DFT results

We ran r²SCAN on MoSi2N4 in P6_3/mmc, No. 194 and found that its computed band-gap energy is 1.78 eV. In experiments on MoSi2N4 (P-6m2), the band gap is 1.94 eV (film, 2D layer grown by CVD).
When In2HgCu2S5 in Cm, No. 8 is calculated with HSE, the computed band-gap energy is 0.80 eV.
When Ga4NiFe in P4/mmm, No. 123 is calculated with r2SCAN+rVV10, the computed band-gap energy is 0.00 eV.
When MgBeSi2P4 in I-4 is calculated with HSE, the computed band-gap energy is 1.97 eV.
We ran r2SCAN+rVV10 on GaZn8LiSe2S8 in P2_1, No. 4 and found that its computed band-gap energy is 2.29 eV.
When W4V5S in Amm2, No. 38 is calculated with GGA-PBEsol, the computed band-gap energy is 0.00 eV.
When SrPdS2O6 in P-1, No. 2 is calculated with HSE, the computed band-gap energy is 3.62 eV.
We ran G0W0 with spin-orbit coupling on Bi5As11O23 in P1, No. 1 and found that its computed band-gap energy is 3.38 eV.
We ran r²SCAN on SnCs2S3 in Cmcm, No. 63 and found that its computed band-gap energy is 1.64 eV.
We ran HSE on Sr5O6 in C2/m, No. 12 and found that its computed band-gap energy is 4.81 eV.
When CdCaTe2 in Pna2_1, No. 33 is calculated with r2SCAN+rVV10, the computed band-gap energy is 1.03 eV.
We ran r2SCAN+rVV10 on Y2O2Se in P-3m1, No. 164 and found that its computed band-gap energy is 2.53 eV.
When Sc2GeTe4 in R-3m is calculated with HSE, the computed band-gap energy is 1.23 eV.
We ran HSE on AlAs in Pbca, No. 61 and found that its computed band-gap energy is 2.41 eV. In experiments on AlAs (F-43m), the band gap is 2.16 eV.
When Mo2Sc3Bi3Se10S3 in P312, No. 149 is calculated with HSE06+D3, the computed band-gap energy is 1.12 eV.
We ran HSE on DyKSe2 in R-3m, No. 166 (remark: 4f levels left out) and found that its computed band-gap energy is 2.76 eV.
When Nb2Sc3C4 in R-3m, No. 166 is calculated with r²SCAN, the computed band-gap energy is 0.00 eV.
When Zr3NiBi7 in Pnma is calculated with r²SCAN, the computed band-gap energy is 0.00 eV.
We ran HSE on VO(AsO4)·2H2O in Pc and found that its computed band-gap energy is 3.96 eV.
When Cs4Bi2O5 in Cmcm is calculated with HSE, the computed band-gap energy is 3.53 eV.
We ran HSE on LaK2Sb3O10 in P23, No. 195 and found that its computed band-gap energy is 2.57 eV.
We ran G0W0 with spin-orbit coupling on spinel Al2HgS4 and found that its computed band-gap energy is 2.67 eV.
When Al4GeO8 in P2_1/c, No. 14 is calculated with r²SCAN, the computed band-gap energy is 4.69 eV.
We ran HSE on PtPdSe2 in P4_2/m, No. 84 and found that its computed band-gap energy is 0.79 eV.
We ran HSE on K2TeO3 in P-3, No. 147 and found that its computed band-gap energy is 4.74 eV.
We ran r²SCAN on Pt2Ti2C in P-3m1, No. 164 and found that its computed band-gap energy is 0.00 eV.
When Al8Li3FrSb4Te8 in P1, No. 1 is calculated with HSE, the computed band-gap energy is 1.72 eV.
We ran HSE on AgLiSe in F-43m, No. 216 and found that its computed band-gap energy is 1.20 eV.
We ran HSE06+D3 on BiCuF8 in P-1 and found that its computed band-gap energy is 3.54 eV.
We ran HSE on SbB3N3F3 in P1 and found that its computed band-gap energy is 4.31 eV.
We ran r²SCAN on HfAlTe2 in P-3m1, No. 164 and found that its computed band-gap energy is 0.00 eV.
We ran HSEsol on rock-salt SnTe in Fm-3m and found that its computed band-gap energy is 0.07 eV. Experimentally, it has a band gap of 0.2 eV.